Computed values

Task: estimate the r²SCAN result for a neutral Pd vacancy (VPd) (next to 4 Nb and 8 Pd) in tetragonal Nb₄Pd₅ (space group No. 139) (27-atom host supercell).
Answer: electronic density of states near the Fermi level (within about 0.4 eV) 0.797 states/eV per atom

Q: What does r2SCAN+D3(BJ) give for trigonal Hf₂Zr₂NbS₁₀ (space group No. 156)?
A: The electronic density of states near the Fermi level (within about 0.4 eV) is 0.202 states/eV per atom.

Task: estimate the r²SCAN result for the (11-20) surface of Sc5C (space group R-3m) (4.9 Å film).
Answer: E_surf 1.57 J m-2

Task: estimate the r²SCAN result for a neutral O vacancy (VO) (next to 4 Zn) in monoclinic MgZn₅O₆ (space group No. 3) (24-atom host supercell).
Answer: average nearest-neighbor outward relaxation at the defect site -0.181 Å and largest host-atom relaxation distance 0.203 Å

Task: estimate the HSE result for the monoclinic IrCo₅ (010) surface (space group No. 8) (6.4 Å thick film).
Answer: computed band gap 0.00 eV

Q: What does r2SCAN+D3(BJ) give for NbSn2S3Se3 (space group P3m1)?
A: The length of lattice vector a is 3.638 Å and the c is 18.16 Å.

Task: estimate the r²SCAN result for a (001) slab of mcbirneyite (copper(II) orthovanadate) (12.1 Å thick film).
Answer: magnetic moment 0.23 Bohr magnetons per atom

Q: What does PET-MAD-S 1.6 (machine-learned potential) give for a neutral vanadium vacancy (Vac_V) in rhombohedral Ti₄TaV₃C₄ (space group No. 160) (24-atom supercell, referenced to the pure elements)?
A: The E_f is 4.38 eV.

Q: What does GGA-PBEsol give for Fe at the Mn position (FeMn) in cubic Mn₃Co₈Si₅ (space group No. 221) (site fraction 1/6)?
A: The ΔE_sub is 0.36 eV.

Q: What does r²SCAN give for As at the P position (AsP) (next to 3 Ir and 6 Mg) in hexagonal MgIrP (space group No. 189) (with 11.1% arsenic)?
A: The electronic density of states near the Fermi level (within about 0.4 eV) is 0.229 states/eV per atom.

Task: estimate the r²SCAN result for As at the Ge position (AsGe) in trigonal HfTi₉Ge₆ (space group No. 149) (site fraction 1/12).
Answer: ΔE_sub -0.65 eV

Task: estimate the r2SCAN+SOC result for La at the Sr position (LaSr) in rhombohedral Sr₃Rh₂Zn (space group No. 167) (site fraction 1/12) (remark: doubtful: it includes the strain energy of another functional's geometry).
Answer: ΔE_sub -0.83 eV

Q: What does LDA give for the (110) surface of NbVFe2 (space group P4/mmm) (5.9 Å film) (remark: doubtful)?
A: The work function Φ is 4.32 eV.

Task: estimate the HISS result for the monoclinic VAu (100) surface (space group No. 11) (10.9 Å thick film).
Answer: electronic density of states near the Fermi level (within about 0.2 eV) 0.379 states/eV per atom

Task: estimate the HSE result for a neutral F vacancy (VF) in hexagonal KCdCO₃F (space group No. 188) (42-atom host supercell).
Answer: computed widest DOS gap near the Fermi level E_F 3.039 eV, computed occupied-unoccupied gap 0.970 eV, total spin moment m_s of the cell 1 Bohr magnetons and largest on-site spin moment 0.058 Bohr magnetons
Measurements on undoped KCdCO3F (P-6m2) find an optical gap of 5.46 eV (powder, UV-vis diffuse reflectance).

Q: What does optB88-vdW give for Sn at the Mg position (SnMg) in tetragonal BaMg₂Ge₂ (space group No. 139) (site fraction 1/10)?
A: The ΔE_sub is 0.80 eV.

Q: What does HSE give for Cd at the Li position (CdLi) in tetragonal LiLa₂AuO₂Se₂ (space group No. 115) (site fraction 1/4) (remark: doubtful: it includes the strain energy of another functional's geometry)?
A: The ΔE_sub is 3.04 eV.

Task: estimate the PET-OMat-S (machine-learned potential) result for Zr at the Ti position (ZrTi) in tetragonal Ti₂Te (space group No. 139) (site fraction 1/18).
Answer: ΔE_sub 0.07 eV

Task: estimate the mBEEF result for a sheet of SnPt2Se6 (space group P-31m) (2 layers).
Answer: CBM depth below vacuum 4.51 eV

Q: What does WC give for gamma-vanadium dihydride?
A: The electronic density of states near the Fermi level (within about 0.4 eV) is 0.510 states/eV per atom.

Q: What does r²SCAN give for the rhombohedral Zr₃C₂ (112̄0) surface (space group No. 166) (5.0 Å thick film)?
A: The average nearest-neighbour interatomic distance is 2.171 Å, the film thickness t from the outermost nuclear positions is 3.143 Å and the shortest interatomic distance is 2.089 Å.

Q: What does r2SCAN+rVV10 give for HfZrNb2Se6Te2 (space group Pm)?
A: The electronic density of states near the Fermi level (within about 0.4 eV) is 0.480 states/eV per atom, the Hill-averaged shear modulus G_H is 26.14 GPa, the Hill-averaged Young's modulus is 63.45 GPa, the E_mix (ref. HfNbSe₃Te and ZrNbSe₃Te, both Pm) is 2.339 meV atom⁻¹ and the Poisson's ratio (Voigt–Reuss–Hill average) is 0.213.

Q: What does HSE give for a neutral S antisite on the Au site (SAu) in monoclinic AuCoS₂ (space group No. 13) (32-atom host supercell)?
A: The computed widest DOS gap near the Fermi level E_F is 1.037 eV and the computed occupied-unoccupied gap is 0.000 eV.

Task: estimate the HSE result for the (101) surface of BaSr2Fe2O6 (space group I4/mmm) (7.6 Å film) (remark: not the ground state).
Answer: largest on-site spin moment 3.980 Bohr magnetons

Task: estimate the rVV10 result for trigonal Ti₄Mo₄C₃N₅ (space group No. 156).
Answer: electronic density of states near the Fermi level (within about 0.4 eV) 0.519 states/eV per atom

Q: What does HSE give for the (110) surface of chalcopyrite GaAlAs2 (space group I-42d) (14.0 Å film)?
A: The CBM depth below vacuum is 4.13 eV.

Q: What does GGA-PBEsol give for the (10-10) surface of Y6MnSn2 (space group P-62m) (7.0 Å film)?
A: The magnetic moment is 0.04 Bohr magnetons per atom.

Q: What does r²SCAN give for the (010) surface of CuNbO3 (space group P-1) (9.0 Å film)?
A: The average nearest-neighbour interatomic distance is 1.864 Å, the film thickness t from the outermost nuclear positions is 8.340 Å and the shortest interatomic distance is 1.796 Å.

Task: estimate the r2SCAN+rVV10+SOC result for the cubic HfZrRuRh (110) surface (space group No. 216) (4.6 Å thick film).
Answer: electronic density of states near the Fermi level (within about 0.2 eV) 0.686 states/eV per atom

Q: What does r²SCAN give for a neutral Zn antisite on the La site (ZnLa) (14-fold site) in tetragonal Mg₃La₄Zn (space group No. 123) (32-atom host supercell)?
A: The electronic density of states near the Fermi level (within about 0.4 eV) is 0.968 states/eV per atom.

Q: What does SOGGA11-X give for orthorhombic CsLiCu₂Br₄ (space group No. 23)?
A: The computed widest DOS gap near the Fermi level E_F is 5.697 eV and the computed occupied-unoccupied gap is 5.697 eV.

Task: estimate the optPBE-vdW result for orthorhombic Sc₂InAl₂N₅ (space group No. 44) (remark: doubtful: it includes the strain energy of another functional's geometry).
Answer: formation energy per atom -1.22 eV/atom